DFT results

formula & space group & method & Poisson's ratio (Hill average) & longitudinal speed of sound in a polycrystal [km/s] & transverse speed of sound in a polycrystal [km/s] & elastic Debye temperature [K] & experiment \\
\hline
rock-salt SrSe & Fm-3m & GGA-PBEsol & 0.235 & 4.264 & 2.510 & 266.9 & - \\
perovskite ZnKF3 & Pm-3m, no. 221 & GGA-PBEsol & 0.305 & 5.694 & 3.015 & 423.9 & Poisson's ratio = 0.289 (cubic perovskite, 295 K, Hill average of measured single-crystal elastic constants, ultrasonic pulse), longitudinal speed of sound = 5.733 km/s (cubic perovskite, 295 K, isotropic Hill average of measured single-crystal elastic constants, ultrasonic pulse), transverse speed of sound = 3.121 km/s (cubic perovskite, 295 K, isotropic Hill average of measured single-crystal elastic constants, ultrasonic pulse), Debye temperature = 438 K (295 K, from elastic constants, VRH average of room-temperature elastic constants of Rousseau et al.) \\
rock-salt BaTe & - & GGA-PBEsol & 0.263 & 3.272 & 1.855 & 176.6 & - \\
perovskite MgKF3 & - & GGA-PBE & 0.234 & 6.423 & 3.784 & 527.1 & Poisson's ratio = 0.233 (perovskite, single crystal, 293 K, Hill average of single-crystal constants, ultrasonic pulse), longitudinal speed of sound = 6.669 km/s (cubic perovskite, 293 K, Hill average of single-crystal elastic constants, ultrasonic pulse), transverse speed of sound = 3.934 km/s (cubic perovskite, 293 K, Hill average of single-crystal elastic constants, ultrasonic pulse), Debye temperature = 547 K (295 K, from elastic constants, from the room-temperature average sound velocity listed by Poirier) \\
rock-salt SrS & Fm-3m & GGA-PBEsol & 0.233 & 5.166 & 3.049 & 336.5 & - \\